Formula; Symmetry; System; Theory; Remark; Result; observed
RbCdF3; Pm-3m; on the lattice of CsCdF3; DFT-PBE; doubtful; hole mass (harmonic mean over directions) 1.129 m_e; -
Nb1 O3 Pb1; No. 221; at the lattice parameters of CaNbO3; DFT-PBE; -; density of states within about 0.2 eV of the Fermi level 0.363 states/eV per atom; -
Cu; P4132; -; DFT-PBE; -; volume 12.3 Å³ per atom; Cu (Fm-3m): volume 11.81 Å³/atom (diffraction)
VAlN; P4/nmm; -; optB86b-vdW; -; density of states within about 0.2 eV of the Fermi level 0.580 states/eV per atom; -